Calculations on Pd7Ni2Sn2Sb [P-3m1, trigonal] (8 GPa) with DFT (r2SCAN) yield a mean atomic volume of 14.9 Å³ per atom.
Calculations on Li2HgSiS2Se2 [Fmm2, orthorhombic] with DFT (PBEsol) yield a mean atomic volume of 21.9 Å³ per atom.
Calculations on EuCo4P3 [P4/mmm] (-1% biaxial strain in the (001) plane) with hybrid DFT (HSE06) yield a mean atomic volume of 13.4 Å³ per atom.
With PET-OMat-S (machine-learned potential), we obtain for SnAg3Au3In5 [P3m1, trigonal] a mean atomic volume of 23.8 Å³ per atom.
With vdW-DF3-opt1, we obtain for CrIrTe [Cmcm, orthorhombic] (4 GPa) a mean atomic volume of 18.7 Å³ per atom.
Calculations on Cu4Zr2Te5S [Cm] with PET-OMAD-S (machine-learned potential) yield a mean atomic volume of 23.4 Å³ per atom.
With hybrid DFT (HSE06), we obtain for Ga6AlAsSb6 [Imm2] a mean atomic volume of 28.0 Å³ per atom.
With DFT (r2SCAN), we obtain for YAu [Cmcm] a mean atomic volume of 23.8 Å³ per atom. Experiment gives YAu (Pm-3m) a volume of 22.54 Å³/atom (diffraction).
With DFT (PBEsol), we obtain for Pt3Tl7 [Im-3m, cubic] a mean atomic volume of 23.1 Å³ per atom.
Calculations on Ga2AlPSe3 [Cm, monoclinic] with DFT (r2SCAN) yield a mean atomic volume of 23.5 Å³ per atom.
Calculations on MgZnSSe [R3m, rhombohedral] (+1% biaxial strain parallel to (10-10)) with AM05 yield a mean atomic volume of 23.1 Å³ per atom.
With MACE-MPA-0 (machine-learned potential), we obtain for NiAgCo3 [Cm, monoclinic] a mean atomic volume of 12.4 Å³ per atom.
Calculations on Ir7In [Fm-3m] with SG4 yield a mean atomic volume of 14.6 Å³ per atom.
Calculations on Nb3Mo2Ru5 [P4/mmm, tetragonal] with DFT (r2SCAN) yield a mean atomic volume of 15.4 Å³ per atom.
With DFT (r2SCAN), we obtain for Cr2ZrS4 [C2/m, monoclinic] (alternating spin-up and spin-down (001) planes) a mean atomic volume of 18.4 Å³ per atom.
With DFT (PBEsol), we obtain for SrPbSi [Pnma] a mean atomic volume of 27.6 Å³ per atom.
With PBEsol+D3(BJ), we obtain for BaCa2NP [P4/mmm, tetragonal] a mean atomic volume of 23.0 Å³ per atom.
Calculations on ScTiRu6B [I-4m2] with DFT (r2SCAN) yield a mean atomic volume of 13.8 Å³ per atom.
With PET-MAD-S 1.6 (machine-learned potential), we obtain for MoSn3S6Se2 [C2/m, monoclinic] a mean atomic volume of 24.4 Å³ per atom.
With PET-OMat-S (machine-learned potential), we obtain for InBiO4 [Cmcm, orthorhombic] a mean atomic volume of 16.2 Å³ per atom.
Calculations on GaB3N2P2 [Pm, monoclinic] with DFT (PBEsol) yield a mean atomic volume of 11.8 Å³ per atom.
With PET-OMat-S+D3(BJ) (machine-learned potential), we obtain for CdS [R-3m, rhombohedral] a mean atomic volume of 24.5 Å³ per atom. When CdS (F-43m) is measured, the volume is 24.81 Å³/atom (diffraction).
With hybrid DFT (HSE06), we obtain for ScZrRuIn [P4mm, tetragonal] a mean atomic volume of 19.4 Å³ per atom.
With DFT (r2SCAN), we obtain for Y2WMoGe2C [Cm, monoclinic] (-1.5% [001] uniaxial strain) a mean atomic volume of 18.0 Å³ per atom.
With DFT (r2SCAN), we obtain for WNb [Cmme] a mean atomic volume of 16.8 Å³ per atom.
With GAM, we obtain for Mg2Zn2STe3 [R3m, rhombohedral] a mean atomic volume of 30.6 Å³ per atom.
Calculations on RuCuPtAl [F-43m, cubic] with DFT (r2SCAN) yield a mean atomic volume of 13.9 Å³ per atom.
Calculations on Hf4BC3 [Pm-3m, cubic] with MS2 yield a mean atomic volume of 12.6 Å³ per atom.
With DFT (PBEsol), we obtain for TiCr2 [Fd-3m] a mean atomic volume of 13.0 Å³ per atom. Experimentally, TiCr2 (P63/mmc) has a volume of 14.05 Å³/atom (diffraction).
With PET-OMAD-S+D3(BJ) (machine-learned potential), we obtain for Al6Te2Se3S [P3m1, trigonal] (+1% biaxial strain parallel to (0001)) a mean atomic volume of 24.9 Å³ per atom.
With DFT (PBEsol), we obtain for TiTaFeIr [F-43m, cubic] a mean atomic volume of 14.5 Å³ per atom.
With hybrid DFT (HSE06), we obtain for MnCoP [P-62m] (remark: doubtful) a mean atomic volume of 12.1 Å³ per atom. Experimentally, MnCoP (Pnma) has a volume of 11.64 Å³/atom (diffraction).